In experiments on unstrained LaAlO3 (R-3c), the band gap is 5.6 eV (single crystal, optical measurement). According to GW (G₀W₀@PBE), cubic perovskite LaAlO3 (-3% [110] uniaxial strain) has a computed min. direct gap of 4.609 eV.
According to DFT-PBE, Zn3Si2GeN6 in P31m (-0.8% uniaxial strain along [11-20]) (remark: doubtful: the gap is so narrow that the bands may be crossed or inverted) has a computed min. direct gap of 0.034 eV.
At the DFT-PBE level, tetragonal ScSi2NbO8 in I-4m2, tetragonal shows a computed min. direct gap of 3.030 eV.
According to r²SCANh, SrPbTi2O6 in Imm2 has a computed min. direct gap of 3.449 eV.
According to GFN1-xTB (tight binding), rhombohedral ordered Sn0.2Si0.8C in R3m, rhombohedral (-1.5% [11-20] uniaxial strain) has a computed min. direct gap of 2.468 eV.
According to HSE06@PBE, monoclinic NaO3Cl in P2_1/m, monoclinic has a computed min. direct gap of 6.813 eV.
When Si3N4 (cubic spinel, Fd-3m) is measured, the band gap is 4.8 eV (powder, soft X-ray absorption and emission spectroscopy). According to HSE06@PBE, willemite-II Si3N4 has a computed min. direct gap of 5.738 eV.
At the DFT-PBE level, rhombohedral Zn7S2Se5 in R3m, rhombohedral (+1.5% [0001] uniaxial strain) shows a computed min. direct gap of 1.117 eV.
According to PBE0, diamond-cubic Ge in Fd-3m, cubic has a computed min. direct gap of 1.284 eV.
At the GFN1-xTB (tight binding) level, monoclinic ordered WS1.25Se0.75 in Cm, monoclinic ((100) in-plane biaxial strain of +3%) shows a computed min. direct gap of 1.649 eV.
At the GW (G₀W₀@PBE) level, cubic perovskite CsMgF3 ((001) in-plane biaxial strain of +0.8%) shows a computed min. direct gap of 10.42 eV.
At the DFT-PBE level, trigonal ZnSiN2 in P3m1, trigonal (sheared by +1.5% between the [11-20] and [1-100] axes) shows a computed min. direct gap of 0.578 eV.
Experimentally, GaTe (P63/mmc) has a smallest direct gap of 1.45 eV (film, optical transmission). According to DFT (LDA), hexagonal GaTe (remark: doubtful: the gap is so narrow that the bands may be crossed or inverted) has a computed min. direct gap of 0.444 eV.
At the HSE06@PBE level, Ge3SiO8 in C2 (+1.6% biaxial strain in the (010) plane, other dimensions held) shows a computed min. direct gap of 5.467 eV.
According to HSE06@PBE, monoclinic AlB2N2P in Cm, monoclinic (-0.5% [001] uniaxial strain) has a computed min. direct gap of 2.883 eV.
According to rev-vdW-DF2, CuSn2SbBr8 in P4mm (on the lattice of CuSn2SbCl8) (remark: doubtful: the gap is so narrow that the bands may be crossed or inverted) has a computed min. direct gap of 0.736 eV.